{"compound": "BN (boron nitride)", "space_group": "Fmm2, no. 42", "measured": "BN (hexagonal (layered), P63/mmc): smallest direct gap 6.42 eV (film, 300 K, photocurrent excitation spectroscopy)", "method": "vdW-DF-cx", "computed lowest direct bandgap [eV]": 4.383}
{"compound": "HfTiSi2O8", "space_group": "I-4m2", "system": "+2.4% biaxial strain in the (001) plane", "method": "PBE", "computed lowest direct bandgap [eV]": 2.424}
{"compound": "Ga2PAs", "space_group": "F-43m", "measured": "GaP0.5As0.5 (alloy, F-43m): smallest direct gap 2.04 eV (polycrystal, 1e+17 carriers per cm³, 300 K, electroreflectance)", "method": "PBEsol", "computed lowest direct bandgap [eV]": 0.965}
{"compound": "YF3 (yttrium fluoride)", "space_group": "Pm-3m, no. 221", "method": "BLYP", "computed lowest direct bandgap [eV]": 7.713}
{"compound": "ScPb2NbO6", "space_group": "Pmm2", "system": "-0.8% uniaxial strain along [010]", "measured": "unstrained ScPb2NbO6 (alloy, Pm-3m): band gap 3.2 eV (optical absorption edge)", "method": "HSE03", "computed lowest direct bandgap [eV]": 3.270}
{"compound": "In3GaSe4", "system": "sheet, +4.8% uniaxial strain in its plane, at right angles to a shortest lattice vector", "method": "HSE06@PBE", "computed lowest direct bandgap [eV]": 1.810}
{"compound": "beta-gallium selenide", "space_group": "P6_3/mmc, no. 194", "system": "(0001) plane strained biaxially by -1%", "measured": "unstrained GaSe (P63/mmc): smallest direct gap 1.97 eV (powder, diffuse reflectance)", "method": "LDA", "computed lowest direct bandgap [eV]": 1.068}
{"compound": "A-type lutetia", "space_group": "P-3m1, no. 164", "system": "(0001) plane strained biaxially by -1.5%", "measured": "unstrained Lu2O3 (Ia-3): band gap 5.79 eV (optical spectra)", "method": "HSE06@PBE", "computed lowest direct bandgap [eV]": 5.895}
{"compound": "SiGe", "space_group": "Cm", "system": "+3.6% biaxial strain in the (001) plane, other dimensions held", "method": "PBEsol", "remark": "doubtful: the gap is so narrow that the bands may be crossed or inverted", "computed lowest direct bandgap [eV]": 0.330}
{"compound": "Bi2SSe2", "system": "freestanding sheet", "method": "PBEsol", "computed lowest direct bandgap [eV]": 1.173}
{"compound": "Zr2TiGeO8", "space_group": "Cm", "method": "PBE0", "computed lowest direct bandgap [eV]": 5.916}
{"compound": "1T-tin diselenide", "space_group": "P-3m1, no. 164", "measured": "smallest direct gap 1.62 eV (optical measurement)", "method": "GW (G₀W₀@LDA)", "computed lowest direct bandgap [eV]": 1.232}
{"compound": "SrBiS2F", "space_group": "P4/nmm", "measured": "optical gap 1.07 eV (at an unstated temperature, by optical absorption, on a powder)", "method": "LDA", "computed lowest direct bandgap [eV]": 0.746}
{"compound": "Ag2InGaSe4", "space_group": "I-4, no. 82", "measured": "AgGa0.5In0.5Se2 (alloy, I-42d): band gap 1.4 eV (optical transmission edge)", "method": "r²SCAN", "computed lowest direct bandgap [eV]": 0.616}
{"compound": "Sn3N4 (tin nitride)", "space_group": "I-43d, no. 220", "measured": "Sn3N4 (γ, spinel, Fd-3m): band gap 1.6 eV (direct, approximate)", "method": "PBE", "computed lowest direct bandgap [eV]": 0.342}
{"compound": "Sr2HfZrO6", "space_group": "P4/mmm", "method": "r²SCAN", "computed lowest direct bandgap [eV]": 4.091}